Ta5Sn intermetallic in Cmmm, orthorhombic
functional: PBEsol
theoretical band gap: 0.00 eV

full-Heusler Co2FeSi, +2.25% biaxial strain in the (001) plane, other dimensions held
functional: r2SCAN
average DOS within approximately ±0.2 eV of the Fermi level: 0.155 states/eV per atom
average Fermi velocity: 9.955 10⁵ m/s
electron spin polarization in an energy window around E_F: 89.00 %
largest on-site spin moment: 3.158 μ_B
elastic strain energy: 16.58 meV atom⁻¹
half-trace of the in-plane stress tensor (compression negative): 10.34 GPa
measured: unstrained Co2FeSi (L2_1 full Heusler, Fm-3m): ordered moment = 2.6 μB (for Fe, 300 K, XMCD at L2)

InCrO2 in R-3m
functional: PBEsol
theoretical band gap: 0.00 eV

hafnium tin oxide HfSn2O6 in P-31m, trigonal
functional: r2SCAN+D3(BJ)
ε(0): 15.7

ordered Mg0.5Zn0.5NaF3 in Fm-3m, cubic
functional: PET-MAD-S 1.6 (machine-learned potential)
cell volume per atom: 12.1 Å^3/atom

Cd3ZnTe4 in I-42m
functional: HSE06
lowest zone-centre optic mode frequency (negative when imaginary): 41.52 cm-1

barium palladium arsenide BaPdAs2 in Cmcm, orthorhombic
functional: HSE06
average DOS within approximately ±0.2 eV of the Fermi level: 0.266 states/eV per atom

ordered WIn0.5Ga0.5O4 in Imm2, orthorhombic, at 6 GPa
functional: HSE12
theoretical band gap: 0.00 eV

rhodium palladium zinc germanide RhPdZnGe in P4mm, tetragonal
functional: r2SCAN
theoretical band gap: 0.00 eV

ordered AuGa0.5Al0.5O2 in Pmma, orthorhombic
functional: PBEsol
remark: doubtful
lattice thermal conductivity at 300 K, averaged over x, y and z: 20.97 W/(m K)
average lattice thermal conductivity of the isotopically pure crystal at 300 K: 21.07 W/(m K)

AgAlSeS in I212121
functional: LDA
theoretical band gap: 1.47 eV

ordered MgS0.25Se0.5Te0.25 in C2/m, monoclinic
functional: PBEsol
remark: without LO-TO splitting
highest optical phonon frequency at Γ: 326 cm-1